DFT results

PBE+D3(BJ) run on indium monobismuthide (No. 129) finished: average volume per atom = 29.4 Å^3/atom; vs observed: volume = 29.88 Å³/atom (diffraction)
revPBE run on Mn2CoCuSb2 (P-4m2), +1.5% biaxial strain in the (100) plane finished: theoretical VBM–CBM gap = 0.00 eV
PET-OMAD-S+D3(BJ) (machine-learned potential) run on MoSeTe (No. 164) finished: average volume per atom = 20.7 Å^3/atom
GGA-PBEsol run on Na2La2Si3O10 (I4/mmm) finished: hole effective mass (harmonic mean over directions) = 1.287 mₑ
GGA-PBEsol run on Sn₂HfSSe₅, isolated sheet, -1.5% biaxial strain in its plane finished: E_strained − E_unstrained = 4.866 meV per atom, average in-plane stress σ_2D (+ tensile, − compressive) = -1.267 N/m
WC run on ordered In₀.₅Al₀.₅N (No. 156), -4.5% uniaxial strain along [0001] finished: theoretical E_g^dir = 1.159 eV; vs observed: In0.5Al0.5N (alloy, wurtzite, P63mc): optical gap = 2.56 eV (film, sputtered on sapphire, degenerate n-type 10^20-10^21 cm-3, Burstein-Moss shifted)
PBEsol0 run on Ge₆SSe₂Te₃ (No. 12) (remark: doubtful: the step to a band edge, which was taken from another method's bands, may not hold here) finished: theoretical VBM–CBM gap = 0.99 eV
GGA-PBEsol run on cadmium aluminum oxide (No. 227), on the lattice of ZnAl2O4 (remark: doubtful) finished: hole effective mass (harmonic mean over directions) = 0.742 mₑ